r2SCAN+rVV10 predicts that BiNa₂O₆Ta [R3] has a volumetric mass density of 7.20 g cm⁻³, an E_compound − E_competing phases of 37 meV/atom and a crystal binding energy relative to isolated atoms of 5.12 eV atom⁻¹.

VASP (PBEsol with hybrid band edges) gives WSe2, doped with 10^18 cm⁻³ Ta, grown at 1000 °C with anion share 0.1 a log10 hole carrier concentration (cm-3) of 17.27, an E_A − E_V of 0.158 eV and a supersaturation expressed as a chemical potential difference of -1.31 eV.

RPBE gives the Pt overlayer on Co/Ru(0001) held at 1 Pa and 25 °C (remark: counted from water less hydrogen) a ΔE_O of 2.40 eV.

VASP (PBE, half hole) gives HS–Si–O–Si(O)–NH2 dimers at +0.5% strain a Si 2p XPS shift of the left-hand atom of 1.55 eV and a 2p core-level shift (CLS) of the right-hand silicon atom of 1.73 eV.

r²SCAN predicts that EuNi₂Si₂ [I4/mmm] has an atomic volume of 15.6 Å³/atom.

r²SCAN predicts that W4TcP5 [P-6m2] has an atomic volume of 14.3 Å³/atom.

r²SCAN predicts that HfZr₂ [P6/mmm] has an E_form of -0.03 eV atom⁻¹.

HSE predicts that rock-salt FK has a calculated lowest direct bandgap of 8.39 eV. Measurements on it find a band gap of 10.9 eV.

r2SCAN+rVV10 predicts that K₂O₂Zn [Ibam] has a volumetric mass density of 3.56 g cm⁻³, an E_compound − E_competing phases of -19 meV/atom and a crystal binding energy relative to isolated atoms of 3.37 eV atom⁻¹. Experimentally, it has a density of 3.45 g/cm³ (single crystal, X-ray density).

Our DFT code (PBE) predicts that NV⁻ in diamond with back Si+Si+Si at (+2, +2, +2)% strain has a ZPL position of 1.131 eV, an electron–phonon coupling strength (Huang–Rhys factor S) of 1.55 and a Δμ_z of 3.00 D.

r²SCAN gives As₁₀Bi₃Ni₁₁ [P2₁/m] an E_form of -0.23 eV atom⁻¹.

r²SCAN gives the (0001) facet of CoSn-type PtTl a surface formation energy of 0.57 J/m2.

r2SCAN+rVV10 gives BLaPt₂ [P6₂22] a volumetric mass density of 12.80 g cm⁻³, an E_compound − E_competing phases of -10 meV/atom, a crystal binding energy relative to isolated atoms of 6.68 eV atom⁻¹ and a DOS at E_F of 0.27 per eV per atom.

HSE gives AlCsS₂ [C2/c] a calculated lowest direct bandgap of 4.54 eV.

HSE predicts that CdO₆TeTh [P312] has a calculated bandgap of 4.46 eV.

r²SCAN gives Ba₂CO₄ [Fmm2] a net spin moment of 0.00 μB/atom.

r2SCAN+rVV10 predicts that the (001) facet of BiO₂Y₂ [I4/mmm] has a work function Φ of 5.39 eV.

r2SCAN+rVV10 predicts that In₃K₂Pd₄ [P3̄m1] has an atomic volume of 26.9 Å³/atom.

HSE (33% exact exchange) defect energies in mass action gives a crystal of GaAs with zinc doping of 10^18.2 per cm³, thermally annealed at 475 °C following 640 °C growth at anion share 0.4 under hydrogen at 10^−1 bar a log10 hole carrier concentration (cm-3) of 18.14 and a supersaturation expressed as a chemical potential difference of -0.484 eV.

r²SCAN predicts that HfLi₂O₃ [C2/c] has a compression modulus of 114 GPa.

r²SCAN predicts that Ir₂W [C2/m] has a volumetric mass density of 21.56 g cm⁻³, a crystal binding energy relative to isolated atoms of 7.73 eV atom⁻¹ and a DOS at E_F of 0.516 per eV per atom.

r²SCAN gives C₅H₃O₄ [P2₁/c] a volumetric mass density of 1.57 g cm⁻³, an E_compound − E_competing phases of 90 meV/atom and a crystal binding energy relative to isolated atoms of 5.43 eV atom⁻¹.

Our DFT code (PBEsol) gives MoSe2: monolayer MoSe2 with 1 F, 2 Mo, 1 O and 2 H added, structure 4ea026 a ΔE vs. initial structure of -0.92 eV.

Our DFT code (PBEsol) gives Si: silicon with 1 O and 1 H added, and 1 Si removed, in charge state −1, structure f7caec a ΔE vs. initial structure of -0.98 eV.